Computed values

PBE predicts that a two-dimensional crystal of WSe2 (with the lattice vectors of WS2) has an electron affinity of 3.52 eV.
PET-OMat-S (machine-learned potential) gives FePt2 (P-3m1, trigonal) a volume of 14.6 Å³ per atom.
PBE predicts that La2YLuO6 (P3m1, trigonal) (uniaxial strain ε = +1.5% along [11-20]) (remark: doubtful) has a hole mass (harmonic mean over directions) of 3.342 m_e.
r²SCAN+D3(BJ) gives demicheleite-(Cl) (BiSCl) (Pnma, orthorhombic) (+1% (001) biaxial strain) a hole mass (harmonic mean over directions) of 0.824 m_e, an energy relative to the unstrained cell of 0.548 meV/atom and a mean in-plane stress, positive in tension of 0.376 GPa.
PET-OMat-S (machine-learned potential) gives PbP (Fm-3m, cubic) (at 4 gigapascals) a volume of 23.0 Å³ per atom.
MACE-MPA-0 (machine-learned potential) predicts that BaSrZr2O6 (Amm2, orthorhombic) has a volume of 15.1 Å³ per atom.
PBEsol gives Al4P2BiSb (Pmm2, orthorhombic) a lowest optical phonon at the zone centre (negative if imaginary) of 47.02 cm⁻¹.
PBE0@PBE predicts that Mg2GeSiN4 (P21, monoclinic) (+0.5% (010) biaxial strain) has a calculated band gap of 5.47 eV.
PBE predicts that WMoTe4 (Pm) (+3% biaxial strain in the (001) plane, other dimensions held) has a density of states within about 0.4 eV of the Fermi level of 0.366 states/eV per atom.
PBEsol predicts that YScInN3 (C2/m, monoclinic) (at 12 gigapascals) has a volume of 12.0 Å³ per atom.
Experimentally, GaN (P63mc) has a volume of 11.52 Å³/atom (diffraction). PBEsol gives zinc-blende GaN (F-43m) a volume of 11.4 Å³ per atom.
PBEsol+D3(BJ) gives Mg2Cd2S3Se (Cmmm) a bulk modulus of 86 GPa.
PBE gives Pb2HfSnO6 (Fm-3m) a mean electron mass of 0.27 electron masses.
MACE-MPA-0 (machine-learned potential) predicts that PtPdSi2 (Pmn21, orthorhombic) (uniaxial strain ε = +0.5% along [100]) has an energy relative to the unstrained cell of 0.111 meV/atom and a uniaxial stress, positive in tension of 0.482 GPa.
When ZnS (F-43m) is measured, the band gap is 3.7 eV (zinc blende). AM05+SOC predicts that cubic ZnS has a calculated band gap of 2.19 eV.
Experimentally, Mo2N (phase not stated) has a band gap of 0 eV (a metal, no gap). r²SCAN+rVV10 gives Mo2N (P-3m1, trigonal) a calculated band gap of 0.00 eV.